Computed values

Task: estimate the HSE06 hybrid DFT result for TaSbO4 in C2/c.
Answer: calculated band gap Eg 3.36 eV
Experiment gives TaSbO4 (Pna21) a band gap of 3.7 eV (powder, diffuse reflectance).

Task: estimate the HSE06 hybrid DFT result for TlPbCl3 in Cmcm.
Answer: calculated band gap Eg 3.61 eV

Task: estimate the rev-vdW-DF2 result for CaI2·2H2O in C2/m.
Answer: calculated band gap Eg 3.90 eV

Task: estimate the HSE06 hybrid DFT result for cubic Na3Sb.
Answer: calculated band gap Eg 1.09 eV
In experiments on Na3Sb (hexagonal, P63/mmc), the band gap is 1.1 eV (n-type photocathode).

Task: estimate the HSE06 hybrid DFT result for (PCl4)(TeCl5) in P4/n.
Answer: calculated band gap Eg 2.32 eV

Q: What does r2SCAN meta-GGA give for Li2TiO3 in Imm2?
A: The calculated band gap Eg is 3.04 eV.

Task: estimate the r2SCAN meta-GGA result for LiMnB4 in P6/mmm.
Answer: calculated band gap Eg 0.00 eV

Task: estimate the r2SCAN meta-GGA result for CaY5As4 in P-3m1.
Answer: calculated band gap Eg 0.00 eV

Task: estimate the HSE06 hybrid DFT result for YAlO3 in Pnma.
Answer: calculated band gap Eg 7.36 eV

Q: What does HSE06 hybrid DFT give for Cu2CdSiO4 in C222?
A: The calculated band gap Eg is 2.23 eV.

Q: What does HSE06 hybrid DFT give for Al2N3H3 in Imm2?
A: The calculated band gap Eg is 2.90 eV.

Q: What does HSE06 hybrid DFT give for CaSnGeO5 in C2/c?
A: The calculated band gap Eg is 4.53 eV.

Q: What does HSE06+D3 give for Hg2BrF3 in Cm?
A: The calculated band gap Eg is 2.79 eV.

Task: estimate the HSE06 hybrid DFT result for ScOCl in Pmmn.
Answer: calculated band gap Eg 6.00 eV

Task: estimate the HSE06 hybrid DFT result for YSeCl in Pmmn.
Answer: calculated band gap Eg 3.20 eV

Task: estimate the HSE06+D3 result for RbNaTe in P4/nmm.
Answer: calculated band gap Eg 3.03 eV